BaH4O2Br2 in C2/c, monoclinic by EV93 → calculated largest energy gap near the Fermi level 5.310 eV, calculated energy of the lowest unoccupied state relative to the highest occupied state 5.310 eV
Cd2Sn3ZnO6 in Cm, monoclinic by mBEEF → calculated largest energy gap near the Fermi level 0.654 eV, calculated energy of the lowest unoccupied state relative to the highest occupied state 0.000 eV
wurtz-stannite Ag2CdSiS4, substitutional Pd on the Cd site, 1/4 substitution by DD-PBE0 (remark: doubtful) → calculated largest energy gap near the Fermi level 1.096 eV; vs experiment: undoped Ag2CdSiS4 (Pmn21): band gap 2.56 eV (powder, diffuse reflectance)
La2ScAlO6 in P21/c, monoclinic, substitutional Ca on the Sc site, 1/4 substitution by HISS → calculated largest energy gap near the Fermi level 6.393 eV, calculated energy of the lowest unoccupied state relative to the highest occupied state 0.056 eV, maximum local spin moment 0.234 Bohr magnetons
Na3LuCl6 in R3, rhombohedral, neutral Na vacancy defect (site 3 of 3), 30-site supercell by B1WC → calculated largest energy gap near the Fermi level 6.308 eV, calculated energy of the lowest unoccupied state relative to the highest occupied state 0.000 eV, total spin magnetic moment of the cell 1 Bohr magnetons, maximum local spin moment 0.126 Bohr magnetons
NaLa2C3O9F in P-6m2, hexagonal, substitutional N on the O site (3-fold site), 1/27 substitution by HSE06 → calculated largest energy gap near the Fermi level 3.486 eV, calculated energy of the lowest unoccupied state relative to the highest occupied state 3.486 eV, total spin magnetic moment of the cell 1 Bohr magnetons, maximum local spin moment 0.456 Bohr magnetons
SrCa5S6 in C2/m, monoclinic, substitutional Br on the S site (site 2 of 2), 1/24 substitution by r²SCAN → calculated largest energy gap near the Fermi level 2.867 eV, calculated energy of the lowest unoccupied state relative to the highest occupied state 0.000 eV
SiS2 in P21/c, monoclinic by HISS → calculated largest energy gap near the Fermi level 4.564 eV, calculated energy of the lowest unoccupied state relative to the highest occupied state 4.564 eV
Rb2VF4 in I4/mmm, tetragonal, substitutional Cs on the Rb site, 1/8 substitution by DSH → calculated largest energy gap near the Fermi level 6.605 eV, calculated energy of the lowest unoccupied state relative to the highest occupied state 6.605 eV, total spin magnetic moment of the cell 0.000 Bohr magnetons, maximum local spin moment 2.490 Bohr magnetons
Sc3InAl2N6 in Pm, monoclinic, substitutional Zr on the Sc site (site 2 of 3), 1/6 substitution by HSE06 → calculated largest energy gap near the Fermi level 1.841 eV, calculated energy of the lowest unoccupied state relative to the highest occupied state 0.000 eV
Bi4Se3O4 in Amm2, orthorhombic, substitutional Sn on the Bi site (site 1 of 3), 12.5% Sn doping by HSE06 (remark: doubtful) → calculated largest energy gap near the Fermi level 1.185 eV, total spin magnetic moment of the cell 0.000 Bohr magnetons, maximum local spin moment 0.000 Bohr magnetons
In4Al3P2As5 in Cm, monoclinic, substitutional Si on the P site (next to 4 In), 1/6 substitution by HSE06 → calculated largest energy gap near the Fermi level 1.069 eV, calculated energy of the lowest unoccupied state relative to the highest occupied state 0.000 eV
In4Al2P5As in Cm, monoclinic, neutral As on the P site (site 4 of 5), 48-site supercell by HSE06 → calculated largest energy gap near the Fermi level 1.917 eV, calculated energy of the lowest unoccupied state relative to the highest occupied state 1.917 eV
MgCd5Te6 in P2 by mBEEF → calculated largest energy gap near the Fermi level 1.451 eV, calculated energy of the lowest unoccupied state relative to the highest occupied state 1.451 eV
MgZn2Te3 in I-4m2, tetragonal, neutral F interstitial, 30-site supercell by TM → calculated largest energy gap near the Fermi level 1.713 eV, calculated energy of the lowest unoccupied state relative to the highest occupied state 0.000 eV
TiVRhGa in F-43m, cubic, substitutional Ag on the Rh site, 1/8 substitution by HSE06 → calculated largest energy gap near the Fermi level 0.709 eV, calculated energy of the lowest unoccupied state relative to the highest occupied state 0.709 eV, total spin magnetic moment of the cell 26 Bohr magnetons, maximum local spin moment 2.526 Bohr magnetons
ScAsO3 in R3m, rhombohedral by DSH → calculated largest energy gap near the Fermi level 6.730 eV, calculated energy of the lowest unoccupied state relative to the highest occupied state 6.730 eV
MgSnZn2O4 in Cm, monoclinic, neutral Zn vacancy defect (site 2 of 2), 32-site supercell by r2SCAN+D3(BJ) → calculated largest energy gap near the Fermi level 1.995 eV, calculated energy of the lowest unoccupied state relative to the highest occupied state 1.995 eV
PtPdS4 in C2/m, monoclinic, substitutional P on the S site (next to 2 Pd and 1 Pt), 1/24 substitution by HSE06+D3(BJ) → calculated largest energy gap near the Fermi level 0.758 eV, calculated energy of the lowest unoccupied state relative to the highest occupied state 0.000 eV
PbTi3O7 in P21/m, monoclinic, substitutional Zr on the Ti site (site 3 of 3), 1/12 substitution by RS-DDH → calculated largest energy gap near the Fermi level 3.477 eV, calculated energy of the lowest unoccupied state relative to the highest occupied state 3.477 eV
Ag3PSe4 in Pmn21, In substituting for Ag (site 2 of 2), 1 in 12 by GGA-PBEsol → calculated largest energy gap near the Fermi level 0.654 eV, calculated energy of the lowest unoccupied state relative to the highest occupied state 0.654 eV
trigonal GeSb4Te7, substitutional Mo on the Sb site (site 2 of 2), 1/12 substitution by HSE06 → calculated largest energy gap near the Fermi level 0.525 eV, calculated energy of the lowest unoccupied state relative to the highest occupied state 0.525 eV, total spin magnetic moment of the cell 3 Bohr magnetons, maximum local spin moment 2.436 Bohr magnetons; vs experiment: GeSb4Te7 (amorphous): optical gap 0.5 eV (film, optical transmission)
HgZn4STe4 in Cm, monoclinic, neutral Zn vacancy defect (next to 4 Te), 30-site supercell by HSE06 → calculated largest energy gap near the Fermi level 1.342 eV, calculated energy of the lowest unoccupied state relative to the highest occupied state 0.000 eV
RbTlS5 in Cm, monoclinic, substitutional Te on the S site (site 3 of 3), 1/20 substitution by HISS → calculated largest energy gap near the Fermi level 2.695 eV, calculated energy of the lowest unoccupied state relative to the highest occupied state 2.695 eV